## TiO₂ in Pnma
GFN1-xTB (tight binding) results
remark: doubtful: it relaxed to a cell whose proportions differ from the given one's by over 8%
cell volume per atom: 15 Å³/atom
experiment: TiO2 (P42/mnm): volume = 10.38 Å³/atom (diffraction)

## HfZn₄SiO₈ in I4̄
LDA results
cell volume per atom: 12 Å³/atom

## Ti₃Hf₃C₄ in P3m1
PBEsol results
cell volume per atom: 14 Å³/atom

## Hf2CO in R-3m
MACE-MPA-0 (machine-learned potential) results
cell volume per atom: 12 Å³/atom

## Bi₂PbZn in P4/mmm
LDA results
cell volume per atom: 26 Å³/atom

## SnInAg₆ in P4/mmm
PBEsol results
cell volume per atom: 18 Å³/atom

## GaInN₂ in P3m1, -2% strain applied along the [112̄0] axis
PBE+D3 results
cell volume per atom: 14 Å³/atom

## Ni₃Co in P6₃/mmc
r2SCAN results
cell volume per atom: 11 Å³/atom

## Fe₃MnCu₄O₈ in R3̄m
PBE+U results
cell volume per atom: 12 Å³/atom

## Ti₂Li₃SbO₆ in C2/m
PBE results
cell volume per atom: 11 Å³/atom

## IrFeMg₂O₆ in P2₁/c
PBE+U results
cell volume per atom: 10 Å³/atom

## AgSbCl₂I₂ in P3m1
PBE+D3(BJ) results
cell volume per atom: 29 Å³/atom

## Ga₂NP in P3m1
PBE+D3 results
remark: doubtful
cell volume per atom: 16 Å³/atom

## BaCu2O2 in I41/amd
PBE results
cell volume per atom: 17 Å³/atom
experiment: volume = 16.48 Å³/atom (diffraction)

## β-Ge₃N₄ in P6₃/m
PET-OMat-S+D3(BJ) (machine-learned potential) results
cell volume per atom: 12 Å³/atom

## In₂Pb₃O₆ in I4/mmm
r2SCAN results
cell volume per atom: 16 Å³/atom

## tetragonal perovskite RuSrO₃ in I4/mcm, +1% strain applied along the [110] axis
PBE results
cell volume per atom: 12 Å³/atom
experiment: unstrained RuSrO3 (Pnma): volume = 12.08 Å³/atom (diffraction)

## Fe₃Co in P4/mmm, (001) in-plane biaxial strain of -0.75%
MACE-MPA-0 (machine-learned potential) results
cell volume per atom: 12 Å³/atom

## Pb₅SSe₂Te₂ in R3m
PBEsol results
cell volume per atom: 30 Å³/atom

## SnSi11 in P3m1
SevenNet-l3i5 (machine-learned potential) results
cell volume per atom: 22 Å³/atom

## Ge₂SSe in R3̄m
PBE results
cell volume per atom: 21 Å³/atom

## Zn₂MgSe₃ in Immm
PET-OMAD-S (machine-learned potential) results
cell volume per atom: 19 Å³/atom

## BAl3N2P2 in Pm
PBE results
cell volume per atom: 13 Å³/atom

## BiSbSeTe₂ in R3m, external pressure of 3 GPa
PET-MAD-S 1.6+D3(BJ) (machine-learned potential) results
cell volume per atom: 30 Å³/atom